DFT results

According to EV93, BaSrRhH5 (space group No. 44) (-1.2% axial strain in the [100] direction) has a calculated direct gap Eg,dir of 0.774 eV.

According to DFT-HSE06, Pb7STe6 (space group No. 12) (biaxially strained by +1% in the (001) plane) has a calculated direct gap Eg,dir of 1.097 eV.

According to B3LYP, C2Br3N (space group No. 14) (at a pressure of 1.5 GPa) has a calculated direct gap Eg,dir of 4.778 eV.

When CuScO2 (3-layer polytype, R-3m) is measured, the optical gap is 3.88 eV (powder, UV-vis absorption spectra). According to DFT-HSE06, copper scandium oxide (space group No. 43) has a calculated direct gap Eg,dir of 3.809 eV.

At the revPBE0 level, gallium tantalate (space group No. 1) shows a calculated direct gap Eg,dir of 5.350 eV.

At the DSH level, C12H12N2Te2 (space group No. 2) shows a calculated direct gap Eg,dir of 3.323 eV.

According to DFT-PBEsol, a two-dimensional crystal of zirconium triselenide has a calculated direct gap Eg,dir of 0.447 eV.

At the r2SCAN+rVV10 level, C28H26N4S4 (space group No. 2) (at a pressure of 1.5 GPa) shows a calculated direct gap Eg,dir of 0.871 eV.

When Kr (solid, Fm-3m) at ambient pressure is measured, the band gap is 11.6 eV (single crystal). According to rVV10, krypton (space group No. 225) (at a pressure of 3 GPa) has a calculated direct gap Eg,dir of 7.055 eV.

At the DFT-PBEsol level, GeHf5N8 (space group F-43m) shows a calculated direct gap Eg,dir of 0.758 eV.

According to HSE06+D3, C7H9N (space group C2/c) (at 1.5 GPa) has a calculated direct gap Eg,dir of 4.899 eV.

Experimentally, unstrained P (black phosphorus, Cmce) has a band gap of 0.3 eV (bulk). At the PBE0 level, phosphorus (space group No. 166) (+1.2% axial strain in the [0001] direction) shows a calculated direct gap Eg,dir of 4.818 eV.

According to CAM-B3LYP, C3H12AlN (space group No. 160) (keeping the C3H12GaN lattice) has a calculated direct gap Eg,dir of 9.967 eV.

As measured, SiO2 (P42/mnm) has an optical gap of 8.75 eV (single crystal, 290 K, optical absorption threshold). According to DFT-HSE06, silica (space group No. 40) has a calculated direct gap Eg,dir of 7.557 eV and a median optical transition energy of 15.63 eV.

At the DFT-HSE06 level, CaAg2S4 (space group No. 88) shows a calculated direct gap Eg,dir of 0.340 eV.

According to DSH, AgCa2AlTe4 (space group No. 121) has a calculated direct gap Eg,dir of 3.203 eV.